{"formula": "CdZnSeTe", "sg": "I212121", "case": "at 2 GPa", "xc": "Stillinger-Weber (force field)", "frequency of the lowest Γ-point optical mode (negative values denote imaginary frequencies) [cm-1]": 91.94}
{"formula": "ordered Ti2BiSb2.5As0.5", "sg": "Amm2, #38", "case": "-1.2% biaxial strain parallel to (010)", "xc": "DFT-PBEsol", "average DOS within approximately ±0.4 eV of the Fermi level [states/eV per atom]": 0.448, "strain-induced change in total energy [meV atom⁻¹]": 3.883, "mean in-plane stress σ∥ (positive = tensile) [GPa]": -2.490}
{"formula": "ordered Hf0.5Ti0.5PdW", "sg": "Imm2, #44", "xc": "HSE12s", "calculated band gap [eV]": 0.00}
{"formula": "CN3Ta4", "sg": "P2/m, #10", "xc": "r2SCAN+SOC", "V/N [Å³ per atom]": 10.7}
{"formula": "PtSe8SnZr2", "sg": "P3m1, #156", "xc": "r2SCAN+D3(BJ)", "frequency of the lowest Γ-point optical mode (negative values denote imaginary frequencies) [cm-1]": 16.57}
{"formula": "Br2FrK2ORb", "sg": "I4mm, #107", "xc": "DFT (r2SCAN)", "εs": 7.2}
{"formula": "AlCaMg", "sg": "P-62m, #189", "xc": "hybrid DFT (HSE06)", "remark": "doubtful: it includes the strain energy of another functional's geometry", "formation energy [eV/atom]": -0.17}
{"formula": "NiCuGe", "sg": "Amm2", "xc": "DFT (r2SCAN)", "remark": "without LO-TO splitting", "maximum zone-center phonon frequency (no LO-TO splitting) [cm-1]": 340}
{"formula": "Hf3Pb", "sg": "Pm-3m, #221", "xc": "revTPSS", "average DOS within approximately ±0.2 eV of the Fermi level [states/eV per atom]": 1.005, "avg. Fermi velocity vF [10⁵ m/s]": 3.244}
{"formula": "AlBa2O6Ta", "sg": "Fm-3m, #225", "case": "external pressure of 15 GPa", "xc": "DFT (r2SCAN)", "remark": "without LO-TO splitting", "maximum zone-center phonon frequency (no LO-TO splitting) [cm-1]": 865}
{"formula": "calcite-type CO3Zn", "xc": "DFT (r2SCAN)", "frequency of the lowest Γ-point optical mode (negative values denote imaginary frequencies) [cm-1]": 153.6, "direction-averaged lattice contribution to the thermal conductivity at 300 K [W/m·K]": 5.256, "lattice thermal conductivity perpendicular to the c axis at 300 K [W/m·K]": 5.137, "κL along the c axis at 300 K [W/m·K]": 5.495, "average lattice thermal conductivity of the isotopically pure crystal at 300 K [W/m·K]": 5.337, "experiment": "thermal conductivity = 3.43 W/(m K) (polycrystal, 97% dense, 308 K, steady state), thermal conductivity = 2.56 W/(m K) (smithsonite, 298 K), thermal conductivity = 3.47 W/(m K) (polycrystal, 308 K, Birch-type apparatus on machined disks)"}
{"formula": "AlCuSe2", "sg": "Pm, #6", "case": "external pressure of 0.5 GPa", "xc": "rVV10", "frequency of the lowest Γ-point optical mode (negative values denote imaginary frequencies) [cm-1]": 18.51}
{"formula": "AsBInP", "sg": "Pmm2, #25", "xc": "LAK", "V/N [Å³ per atom]": 19.7}
{"formula": "ordered Si0.5Sn0.5", "sg": "P-6m2, #187", "xc": "SCAN0", "calculated band gap [eV]": 1.44}
{"formula": "BiSSbTe2", "sg": "P2/m, #10", "xc": "r2SCAN+D4", "remark": "doubtful: it includes the strain energy of another functional's geometry", "formation energy [eV/atom]": -0.28}
{"formula": "BeBi4PbSnZn", "sg": "I-4, #82", "xc": "DFT (LDA)", "average DOS within approximately ±0.2 eV of the Fermi level [states/eV per atom]": 0.190}
{"formula": "CN", "sg": "Pnnm", "xc": "PET-OMat-S (machine-learned potential)", "formation energy [eV/atom]": 0.30}
{"formula": "NbTaV", "sg": "I4mm, #107", "xc": "DFT (r2SCAN)", "formation energy [eV/atom]": 0.04}
{"formula": "SrBr2", "sg": "Pnma", "xc": "DFT-PBEsol", "formation energy [eV/atom]": -2.29, "experiment": "SrBr2 (P4/n): formation enthalpy = -716 kJ/mol (298 K)"}
{"formula": "C3Si2Ti", "sg": "P3m1, #156", "xc": "r2SCAN+D3(BJ)-ATM", "hole effective mass (harmonic mean over directions) [mₑ]": 0.788}
{"formula": "Pb2Ru", "sg": "I4/mcm, #140", "xc": "rev-vdW-DF2", "average DOS within approximately ±0.2 eV of the Fermi level [states/eV per atom]": 0.931}
{"formula": "AgAuMg2", "sg": "Fm-3m, #225", "xc": "DFT (r2SCAN)", "average DOS within approximately ±0.2 eV of the Fermi level [states/eV per atom]": 0.262, "avg. Fermi velocity vF [10⁵ m/s]": 13.12, "ħω_p (directional average) [eV]": 8.335, "bulk resistivity × MFP, directional mean [10⁻¹⁶ Ω m²]": 9.651}
{"formula": "InGa4AlN6", "sg": "P3m1", "xc": "PET-MAD-S 1.6 (machine-learned potential)", "isotropic shear modulus μ (Hill approximation) [GPa]": 97.64, "isotropic Young's modulus in the Voigt–Reuss–Hill (VRH) scheme [GPa]": 248.6, "C11 [GPa]": 324.4, "C12 [GPa]": 122.5, "C13 [GPa]": 94.17, "C33 [GPa]": 372.9}
{"formula": "In2O6Zn3", "sg": "R3m, #160", "case": "+3% biaxial strain parallel to (0001)", "xc": "DFT (r2SCAN)", "frequency of the lowest Γ-point optical mode (negative values denote imaginary frequencies) [cm-1]": 57.11}